First-principles data

Crystal & Symmetry & System & measured & Theory & Remark & Volume [Å³/atom] \\
\hline
LiRuF6 & P312 & +3% biaxial strain in the (11-20) plane & - & HSE06 & - & 12.9 \\
B3N2P & I-4m2 & +4.5% uniaxial strain along [100] & - & LDA & - & 7.7 \\
IrRhZnAl & F-43m & -1.6% biaxial strain in the (110) plane & - & SevenNet-l3i5 (machine-learned potential) & - & 13.6 \\
WRuSiGe3 & Amm2 & - & - & PET-OMat-S (machine-learned potential) & - & 15.1 \\
ZrSnS2Te2 & P3m1 & +1.5% uniaxial strain along [11-20] & - & SCAN+rVV10 & - & 27.4 \\
Cu3AsS4 & P-43m & +1.6% biaxial strain in the (001) plane & unstrained Cu3AsS4 (Pmn21): volume = 18.46 Å³/atom (diffraction) & HSE06 & - & 18.6 \\
AuLi4 & I4/mmm & - & - & HSE06 & - & 17.4 \\
HgPb4S5 & R-3m & - & - & r2SCAN & - & 25.4 \\
BeZn3Se3Te & R3m & - & - & PBEsol & - & 22.4 \\
W2Te3Se & Cm & - & - & rVV10 & - & 25.4 \\
Li2MgZnAs2 & P-4m2 & - & - & r2SCAN & - & 18.3 \\
BaAgSeF & P4/nmm & - & - & SG4 & - & 21.4 \\
WPdPt & Cmcm & +1.2% biaxial strain in the (100) plane & - & EAM (force field) & - & 16.4 \\
VH4O2BrCl & Cm & - & - & SevenNet-0 (machine-learned potential) & not the ground state; doubtful: it relaxed to a cell whose proportions differ from the given one's by over 8% & 14.4 \\
Kr & Pm-3n & - & - & optPBE-vdW & - & 48.9 \\
MgZn2Cl6 & C2/m & - & - & PET-OMat-S+D3(BJ) (machine-learned potential) & - & 21.5 \\